Computed values

TPSS gives cubic Rb2KYF6 (remark: doubtful) a direction-averaged hole mass mh (harmonic mean) of 6.392 m_0.

r2SCAN predicts that tetragonal Hg2Pt2Ga (P4/mbm) has a DOS near EF (about ±0.2 eV) of 0.351 states/eV per atom and a relative energy E_rel (reference: Immm structure) of 61.43 meV per atom.

PBEsol predicts that CdHgSSe (P3m1) (-0.8% biaxial strain in the (0001) plane) has a lowest optical phonon frequency at Γ (imaginary shown as negative) of 27.94 cm-1.

B3LYP predicts that 2H beta-GaSe (+0.5% [0001] uniaxial strain) has a calculated band gap Eg of 2.22 eV. In the lab, unstrained GaSe (P63/mmc) shows a band gap of 2.0 eV.

r2SCAN predicts that monoclinic Sc3Au2Zn2In2 (Cm) has a bulk modulus B0 of 94 GPa.

MACE-MPA-0 (machine-learned potential) predicts that monoclinic Pd3IrTe6 (Cm) has a formation enthalpy of -0.27 eV/atom.

PBEsol gives monoclinic ScAuV2O7 (C2) a calculated lowest direct band-gap energy E_dir of 2.000 eV.

MS-B86bl predicts that tetragonal UNI (P4/nmm) (remark: doubtful: it includes the strain energy of another functional's geometry) has a formation enthalpy of -1.09 eV/atom.

GAM predicts that rock-salt GaP (Fm-3m) has a bulk modulus B0 of 72 GPa. Experiment gives GaP (F-43m) a bulk modulus of 88.2 GPa (300 K, from measured elastic constants).

r2SCAN predicts that tetragonal Ba4Mg3Al (P4/mmm) has a bulk modulus B0 of 18 GPa.

PBEsol predicts that chalcostibite CuSbS2 (-2.4% [010] uniaxial strain) has a volume of 19.8 Å³/atom. In experiments on unstrained CuSbS2 (Pnma), the volume is 20.69 Å³/atom (diffraction).

r2SCAN predicts that rhombohedral BaNi3 (R-3m) (+3% biaxial strain parallel to (0001), zero out-of-plane strain) has a ⟨dNN⟩ of 2.540 Å, a min. Ni–1NN distance of 2.437 Å and a longest Ni–neighbour distance in the first coordination sphere of 2.460 Å.

PET-OMAD-S (machine-learned potential) gives Pb2ZrO2Se2 (I4/mmm) (+2% uniaxial strain along [110]) an elastic strain energy of 4.814 meV per atom and an applied uniaxial stress (σ > 0 for tension) of 3.778 GPa.

mBJ gives InGa2Al3Sb6 (R3) a direction-averaged hole mass mh (harmonic mean) of 0.173 m_0.

HSE06 gives rutile IrO2 a DOS near EF (about ±0.2 eV) of 0.374 states/eV per atom.

PET-MAD-S 1.6 (machine-learned potential) gives orthorhombic RbGeCl3 (Pmn2_1) a formation enthalpy of -1.43 eV/atom.

r2SCAN gives rhombohedral HfWTi3C5 (R3m) a volume of 10.7 Å³/atom.

mBEEF gives WInO4 (P-3m1) (-3% biaxial strain in the (10-10) plane) a calculated lowest direct band-gap energy E_dir of 3.999 eV.

PBEsol gives monoclinic Pd3Ni2 (C2/c) (antiferromagnetic order between adjacent (001) planes) a net magnetization of 0.00 μB per atom.

HSE06 predicts that tetragonal Hf5Os4Co (P4/mmm) (+3% biaxial strain parallel to (001), zero out-of-plane strain) has a calculated band gap Eg of 0.00 eV.

PBEsol predicts that tetragonal AuTlTe2 (I-42d) has a volume of 33.6 Å³/atom.

r²SCAN+SOC gives tetragonal VWMoPd (P4mm) (ordered P4mm structure with 29% unlike-atom pairs) a calculated band gap Eg of 0.00 eV.

PET-OMat-S (machine-learned potential) gives Hf2NbSn (Cmcm) a volume of 20.8 Å³/atom.

rVV10 gives C6F8O4 (P-1) (-1.5% uniaxial strain along [100]) a volume of 11.8 Å³/atom.